[r2SCAN] CSScY in No. 186, (11-20) facet, 8.9 Å film: theoretical E_g^dir = 0.574 eV
[TASK] BrO2SrTl in No. 11, (010) facet, 4.4 Å film: theoretical E_g^dir = 3.766 eV
[HSE06+D3] AgGaP2Se6 in P-31c, sheet, 2 layers: theoretical E_g^dir = 1.809 eV [lab value: bulk AgGaP2Se6 (α, orthorhombic, Pbca): band gap 2.6 eV]
[PBEsol] Al2BGaP4 in No. 156, (11-20) facet, 3.7 Å film: theoretical E_g^dir = 1.311 eV
[HSE06] NaRhS2 in No. 164: theoretical E_g^dir = 2.295 eV, direction-averaged hole mass m_h (harmonic mean) = 1.496 m_0
[HISS+SOC] Cs2AgNbS4 in Fddd, (010) surface, 7.0 Å film: theoretical E_g^dir = 3.603 eV
[HSEsol] ClIPdSe in No. 2, sheet, 2 layers (remark: doubtful: the cells may differ in a second way, such as a distortion that only some of them made, so their differences needn't come from the stated change): theoretical E_g^dir = 1.841 eV
[HLE16] Be2SSe4Zn3 in No. 119: theoretical E_g^dir = 3.141 eV
[rVV10] Sb5ScSe6Te3 in No. 8: theoretical E_g^dir = 0.516 eV
[LDA] Ba2BiLi2Sb in No. 187, (11-20) facet, 4.9 Å film: theoretical E_g^dir = 0.629 eV
[PBEsol] Ag2BaSe2SiTe2 in No. 5, (100) facet, 14.7 Å film (remark: doubtful: the cells may differ in a second way, such as a distortion that only some of them made, so their differences needn't come from the stated change): theoretical E_g^dir = 0.737 eV
[HISS+SOC] CdCu2GeS3Te in No. 8, (010) facet, 4.0 Å film: theoretical E_g^dir = 2.707 eV
[HSE06] F6GaNb, (001) film, about 13 Å thick (on the ordered crystal's own axes): theoretical E_g^dir = 3.802 eV
[HSE06] Bi2S3 in No. 167, (0001) facet, 9.3 Å film: theoretical E_g^dir = 1.846 eV [lab value: Bi2S3 (Pnma): smallest direct gap 1.7 eV (electrodeposited film)]
[PBEsol+D3(BJ)] Ga2TeSe in P3m1, sheet, 1 layer: theoretical E_g^dir = 1.281 eV [lab value: GaTe0.5Se0.5 (alloy, monoclinic, C2/m): band gap 1.8 eV (nanostructure, photoluminescence)]
[HSE06] AgBr3 in No. 166, (11-20) facet, 6.3 Å film: theoretical E_g^dir = 2.065 eV